First-principles data

We ran rev-vdW-DF2 on an isolated sheet of Bi1 Sb1 Se1 Te2 (#160) (3 monolayers) (remark: doubtful) and found that its ionization potential (IP) is 5.56 eV.

We ran LDA on Pb2Sn6Se7S (Cm) and found that its CBM effective mass is 0.20 mₑ.

When the (100) facet of Er1 Mn2 Si2 (#139) (7.7 Å slab) is calculated with PBEsol, the near-Fermi-level density of states (DOS, window half-width ≈ 0.2 eV) is 1.782 states/eV per atom, the spin polarization near the Fermi level is -72.22 % and the largest single-site spin moment (m_max) is 2.555 μ_B.

We ran MACE-MPA-0 (machine-learned potential) on InGeGaTe3 (P3m1) and found that its Hill shear modulus is 20.30 GPa, its isotropic Young's modulus in the Voigt–Reuss–Hill (VRH) scheme is 52.51 GPa, its elastic constant C11 is 68.69 GPa, its elastic constant C12 is 26.14 GPa, its elastic constant C13 is 31.89 GPa and its elastic constant C33 is 63.91 GPa.

We ran HSE06 on the (10-10) facet of Ag2 S6 Se1 V3 (#189) (14.1 Å slab) and found that its calculated E_gap is 0.00 eV.

When C5 Si3 W2 (#44) is calculated with r2SCAN, the enthalpy of formation is 0.29 eV/atom.

When Ni2 Pd1 Si2 (#127) is calculated with PET-OMat-S (machine-learned potential), the V/N is 12.2 Å³/atom.

We ran HSE06 on a neutral native chromium interstitial in Bi1 Cr1 F6 (#148) (simulation box of 32 atoms) and found that its total spin moment per cell is 18 μ_B and its largest single-site spin moment (m_max) is 3.308 μ_B.

When an isolated sheet of Sc1 Se2 (#2) (3 monolayers) is calculated with SCAN+rVV10, the ionization potential (IP) is 6.29 eV.

We ran HSE03+SOC on Cs2 Pb1 S4 Zn2 (#12) and found that its CBM effective mass is 0.54 mₑ.

When the (100) facet of Br1 Cl3 Cs2 Sn1 (#107) (13.7 Å slab) is calculated with PBEsol, the electron affinity χ is 2.58 eV.

We ran HSEsol on a neutral sulfur-on-selenium antisite defect (site 3 of 3) in ordered InSe0.75S0.25 (#25) (simulation box of 32 atoms) and found that its calculated maximum bandgap in the neighbourhood of the Fermi energy is 1.168 eV and its calculated highest occupied to lowest unoccupied eigenvalue gap is 1.168 eV.

We ran MACE-MPA-0 (machine-learned potential) on cadmium replacing mercury in Hg2 Rh1 (#123) (1 in every 16 substituted) and found that its ΔE_sub is -0.31 eV.

When BaInP (P4/nmm) is calculated with HSEsol+SOC, the calculated E_gap is 0.00 eV.

When a neutral lead monovacancy in Br1 H1 Pb1 Se1 (#12) (24-atom simulation cell, with respect to the elemental phases) is calculated with rVV10, the formation energy is 2.42 eV.

When the (001) facet of Ge1 Nb1 Pt1 (#62) (15.0 Å slab) is calculated with optB88-vdW, the calculated E_gap is 0.00 eV. In the lab, bulk Ge1 Nb1 Pt1 (Pnma) shows a band gap of 0 eV (metallic, no gap).